First-principles data

HSE06 run on rhombohedral Ca₂AuO₂Cl [R3̄m, #166], +2% biaxial (0001) strain at constant perpendicular cell length (remark: doubtful: the k-points may have missed a band edge, or a crossing of bands) finished: hole mass (harmonic mean over directions) = 0.902 m_e
HSE03 run on Hf2GaAl3 [R-3m] finished: volume = 17 Å³ per atom
r2SCAN run on rhombohedral SrZrPI [R3m, #160] finished: lattice constant a = 4.102 Å, lattice constant c = 22.75 Å, density = 5.060 g/cm³, mean distance to the nearest neighbour = 2.847 Å
r²SCAN+D3(BJ) run on monoclinic HfTiSnS₆ [Cm, #8] finished: volume = 22 Å³ per atom
rVV10 run on triclinic C₁₇H₂₂B₁₀ [P1̄, #2], under 4 GPa pressure (remark: doubtful) finished: hole mass (harmonic mean over directions) = 2.489 m_e
HSE06 run on orthorhombic BaSr₃O₃ [Imm2, #44], -0.5% (001) biaxial strain finished: longest distance from Sr to its first shell of neighbours = 2.468 Å
r2SCAN run on trigonal FePtF₆ [P3̄1c, #163], spins antiparallel between neighbouring (0001) planes finished: net magnetic moment = 0.1 μB per atom
SevenNet-0+D3(BJ) (machine-learned potential) run on monoclinic O₂IF [Cc, #9] finished: volume = 16 Å³ per atom
r2SCAN run on tetragonal K₂TiWN₄ [I4̄, #82] finished: elastic constant C13 = 44.68 GPa, elastic constant C33 = 81.13 GPa, elastic constant C44 = 23.44 GPa, Poisson's ratio (Hill average) = 0.302, longitudinal speed of sound in a polycrystal = 4.758 km/s, transverse speed of sound in a polycrystal = 2.532 km/s
rev-vdW-DF2 run on orthorhombic SeO₂Cl₂ [Fdd2, #43] finished: volume = 23 Å³ per atom
HSE06 run on tetragonal CsK₃S₂ [P4̄m2, #115], lattice fixed to that of CsRb₃S₂ finished: calculated smallest direct gap = 2.853 eV, hole mass (harmonic mean over directions) = 2.575 m_e
LDA run on monoclinic SnZnSeTe [P2₁/m, #11] finished: mean electron effective mass = 0.28 electron masses
PBEsol run on SrPdSb [P63/mmc] finished: density of states within about 0.2 eV of the Fermi level = 0.909 states/eV per atom, shear modulus (Hill average) = 23.38 GPa, Young's modulus (Hill average) = 62.10 GPa, elastic constant C11 = 122.7 GPa, elastic constant C12 = 83.40 GPa, elastic constant C13 = 35.05 GPa
GW (G0W0@r²SCAN) run on orthorhombic ZnPb₃O₄ [Amm2, #38] finished: onset of strong absorption (10 per μm) = 2.399 eV, reflectance at 589 nm = 23.33 %, refractive index at 589 nm = 2.846, extinction coefficient at 589 nm = 0.234, refractive index at 193 nm = 2.015, extinction coefficient at 193 nm = 1.349
HSE06 run on hexagonal Ni₃Au [P6₃/mmc, #194] (remark: doubtful) finished: formation energy = -0.1 eV per atom
HSEsol run on tetragonal FeCu₇ [I4/mmm, #139], lattice fixed to that of FePd₇ finished: calculated band gap = 0.0 eV
PBEsol run on rhombohedral Pb₃SeO₆ [R3̄, #148] finished: bulk modulus = 91 GPa
r²SCAN+D3(BJ) run on trigonal HfPt₂Se₃Te₃ [P3m1, #156] finished: elastic constant C33 = 31.52 GPa, elastic constant C44 = 21.20 GPa, Poisson's ratio (Hill average) = 0.223
PET-MAD-S 1.6 (machine-learned potential) run on cubic Sc₂Rh₆B [Fm3̄m, #225] finished: longitudinal speed of sound in a polycrystal = 5.721 km/s, transverse speed of sound in a polycrystal = 2.892 km/s, elastic Debye temperature = 399.4 K
SevenNet-0 (machine-learned potential) run on AgAlSiSe4 [I-4] finished: shear modulus (Hill average) = 15.89 GPa, Young's modulus (Hill average) = 41.09 GPa, elastic constant C11 = 48.24 GPa, elastic constant C12 = 21.40 GPa, elastic constant C13 = 27.90 GPa, elastic constant C33 = 47.74 GPa
PBEsol run on Rb2CrCl2Br2 [I4/mmm], spins ferromagnetic finished: volume = 29 Å³ per atom
HSE06 run on monoclinic NbW₂Se₆ [Cm, #8] finished: density of states within about 0.2 eV of the Fermi level = 0.321 states/eV per atom
r2SCAN run on InF3 [R-3c], -1% biaxial strain in the (0001) plane (remark: doubtful: the pseudopotential, basis or grid may have caused an error) finished: volume = 14 Å³ per atom [experiment: unstrained InF3 (R-3c): volume = 15.19 Å³/atom (diffraction)]
LDA run on anticotunnite Mg₂Ge, +1.6% (001) biaxial strain finished: density of states within about 0.4 eV of the Fermi level = 0.203 states/eV per atom, energy relative to the unstrained cell = 3.528 meV/atom, mean in-plane stress, positive in tension = 1.788 GPa